{"formula": "ZnAg2SiS4", "sg": "I-4, no. 82", "case": "uniaxial strain ∥ [110]: +1.6%", "xc": "DFT-HSE06", "lowest q = 0 optical phonon frequency ν_opt (minus sign if imaginary) [cm^-1]": 35.72}
{"formula": "SnPtZr", "sg": "F-43m, no. 216", "case": "uniaxial strain ∥ [001]: +3%", "xc": "DFT-r2SCAN", "lowest q = 0 optical phonon frequency ν_opt (minus sign if imaginary) [cm^-1]": 157.4}
{"formula": "Ba2Rh2Si3Ge3", "sg": "C2", "case": "-2.25% uniaxial strain along [001], other dimensions held", "xc": "DFT-PBEsol", "lowest q = 0 optical phonon frequency ν_opt (minus sign if imaginary) [cm^-1]": 86.99}
{"formula": "CuIr4Ta3", "sg": "Pmmm, no. 47", "xc": "HISS", "lowest q = 0 optical phonon frequency ν_opt (minus sign if imaginary) [cm^-1]": 75.70}
{"formula": "LiBSe2", "sg": "I-42d", "xc": "DFT-r2SCAN", "lowest q = 0 optical phonon frequency ν_opt (minus sign if imaginary) [cm^-1]": 95.03, "orientationally averaged electronic relative permittivity ε_r,∞": 5.774, "directionally averaged long-wavelength refractive index": 2.403, "optical anisotropy Δn (n_e − n_o)": 0.021}
{"formula": "SrOF", "sg": "C2/m", "case": "on the lattice of CaOF", "xc": "r2SCAN+D3(BJ)", "lowest q = 0 optical phonon frequency ν_opt (minus sign if imaginary) [cm^-1]": 10.72, "orientationally averaged electronic relative permittivity ε_r,∞": 2.689, "directionally averaged long-wavelength refractive index": 1.640}
{"formula": "Ac2O3", "sg": "P-3m1", "case": "at 16 GPa", "xc": "DFT-r2SCAN", "lowest q = 0 optical phonon frequency ν_opt (minus sign if imaginary) [cm^-1]": 95.89}
{"formula": "Pb3SeO4I2", "sg": "Amm2, no. 38", "xc": "SevenNet-0 (machine-learned potential)", "lowest q = 0 optical phonon frequency ν_opt (minus sign if imaginary) [cm^-1]": 28.22}
{"formula": "SnZnP2", "sg": "P-4m2, no. 115", "case": "pressurized to 4 GPa", "xc": "DFT-PBEsol", "lowest q = 0 optical phonon frequency ν_opt (minus sign if imaginary) [cm^-1]": 68.80, "orientation-averaged phonon thermal conductivity at 300 K [W/m·K]": 50.80, "κ_lat ⊥ c at 300 K [W/m·K]": 52.85, "c-axis lattice thermal conductivity at 300 K [W/m·K]": 46.72, "direction-averaged lattice contribution to the thermal conductivity at 300 K with every element isotopically pure [W/m·K]": 60.97, "measured": "SnZnP2 (I-42d) at ambient pressure: thermal conductivity = 4.2 W/(m K) (polycrystal, 300 K, flash thermal diffusivity)"}
{"formula": "Bi2Se2IBr", "sg": "Pm, no. 6", "case": "uniaxial strain ∥ [001]: +0.8%", "xc": "r2SCAN+D3(BJ)", "lowest q = 0 optical phonon frequency ν_opt (minus sign if imaginary) [cm^-1]": 38.36}
{"formula": "Tl2Fr2I3Br", "sg": "Pm, no. 6", "xc": "DFT-HSE06", "lowest q = 0 optical phonon frequency ν_opt (minus sign if imaginary) [cm^-1]": 12.27}
{"formula": "MoW3S3Se5", "sg": "P3m1, no. 156", "case": "pressurized to 3 GPa", "xc": "GFN1-xTB (tight binding)", "lowest q = 0 optical phonon frequency ν_opt (minus sign if imaginary) [cm^-1]": 20.67}
{"formula": "ZnPtAuHf", "sg": "F-43m, no. 216", "xc": "DFT-PBEsol", "lowest q = 0 optical phonon frequency ν_opt (minus sign if imaginary) [cm^-1]": 73.08}
{"formula": "In3Pt3Zr2Hf", "sg": "Amm2, no. 38", "xc": "DFT-r2SCAN", "lowest q = 0 optical phonon frequency ν_opt (minus sign if imaginary) [cm^-1]": 67.74}
{"formula": "Ag2ZnSnS4", "sg": "I-42m", "case": "+1% biaxial strain in the (001) plane", "xc": "DFT-HSE06", "lowest q = 0 optical phonon frequency ν_opt (minus sign if imaginary) [cm^-1]": 50.24}
{"formula": "RaP2O6", "sg": "P-31m, no. 162", "xc": "DFT-r2SCAN", "lowest q = 0 optical phonon frequency ν_opt (minus sign if imaginary) [cm^-1]": 89.26, "orientationally averaged electronic relative permittivity ε_r,∞": 3.117, "directionally averaged long-wavelength refractive index": 1.766, "optical anisotropy Δn (n_e − n_o)": 0.009}
{"formula": "Ba2SbZnN", "sg": "P4/mmm, no. 123", "xc": "DFT-HSE06", "lowest q = 0 optical phonon frequency ν_opt (minus sign if imaginary) [cm^-1]": -173.5}
{"formula": "CaCd2GeSi", "sg": "I4mm", "xc": "MACE-MPA-0 (machine-learned potential)", "lowest q = 0 optical phonon frequency ν_opt (minus sign if imaginary) [cm^-1]": 55.15}
{"formula": "Ag2TeF6", "sg": "P-31m", "xc": "DFT-PBEsol", "remark": "doubtful: it relaxed to a cell whose proportions differ from the given one's by over 8%", "lowest q = 0 optical phonon frequency ν_opt (minus sign if imaginary) [cm^-1]": -93.20, "orientationally averaged electronic relative permittivity ε_r,∞": 3.780, "directionally averaged long-wavelength refractive index": 1.944, "optical anisotropy Δn (n_e − n_o)": 0.085}
{"formula": "ZnRa2SO6", "sg": "Fm-3m, no. 225", "xc": "DFT-r2SCAN", "remark": "doubtful: two programs disagree under PBEsol", "lowest q = 0 optical phonon frequency ν_opt (minus sign if imaginary) [cm^-1]": -152.1}
{"formula": "BaOCl", "sg": "C2/m, no. 12", "xc": "r2SCAN+D3(BJ)", "lowest q = 0 optical phonon frequency ν_opt (minus sign if imaginary) [cm^-1]": 72.27}
{"formula": "Bi6Ag3PtNi2", "sg": "R-3, no. 148", "xc": "PET-OMAD-S (machine-learned potential)", "lowest q = 0 optical phonon frequency ν_opt (minus sign if imaginary) [cm^-1]": 48.43}
{"formula": "Pt3CoO6", "sg": "Cmmm, no. 65", "case": "pressurized to 8 GPa", "xc": "DFT-PBEsol", "remark": "not the ground state", "lowest q = 0 optical phonon frequency ν_opt (minus sign if imaginary) [cm^-1]": 124.5}
{"formula": "CuPdHfY", "sg": "F-43m, no. 216", "xc": "DFT-PBEsol", "lowest q = 0 optical phonon frequency ν_opt (minus sign if imaginary) [cm^-1]": 63.73}
{"formula": "BiCa2Sb2", "sg": "Immm, no. 71", "case": "(100) biaxial strain, ε = -1.2%", "xc": "DFT-PBEsol", "lowest q = 0 optical phonon frequency ν_opt (minus sign if imaginary) [cm^-1]": 45.59}
{"formula": "In4NSb3", "sg": "Pmm2", "xc": "DFT-r2SCAN", "lowest q = 0 optical phonon frequency ν_opt (minus sign if imaginary) [cm^-1]": 36.04}
{"formula": "PtNi2Si4", "sg": "R-3m", "case": "at 9 GPa", "xc": "DFT-PBEsol", "lowest q = 0 optical phonon frequency ν_opt (minus sign if imaginary) [cm^-1]": 83.14}
{"formula": "Al2SrTe4", "sg": "P4/nbm, no. 125", "case": "(110) biaxial strain, ε = -1%", "xc": "DFT-PBEsol", "lowest q = 0 optical phonon frequency ν_opt (minus sign if imaginary) [cm^-1]": 39.05}
{"formula": "hexagonal La2O3", "sg": "P-3m1, no. 164", "case": "uniaxial strain ∥ [11-20]: -3%", "xc": "DFT-r2SCAN", "lowest q = 0 optical phonon frequency ν_opt (minus sign if imaginary) [cm^-1]": 100.6, "orientationally averaged electronic relative permittivity ε_r,∞": 4.439, "directionally averaged long-wavelength refractive index": 2.107, "measured": "unstrained La2O3 (P-3m1): electronic permittivity = 4 (refractive index squared), refractive index = 2.03 (at 589 nm)"}
{"formula": "AlPt2Mg", "sg": "I4/mmm, no. 139", "case": "using the MgPt2In cell parameters", "xc": "DFT-HSE06", "lowest q = 0 optical phonon frequency ν_opt (minus sign if imaginary) [cm^-1]": 38.76}
{"formula": "MoP", "sg": "P-6m2", "case": "-1.5% biaxial strain in the (11-20) plane", "xc": "HSE03", "lowest q = 0 optical phonon frequency ν_opt (minus sign if imaginary) [cm^-1]": 431.7}
{"formula": "Al2In6O", "sg": "Fm-3m, no. 225", "case": "using the Sc6Al2O cell parameters", "xc": "DFT-r2SCAN", "lowest q = 0 optical phonon frequency ν_opt (minus sign if imaginary) [cm^-1]": -51.28}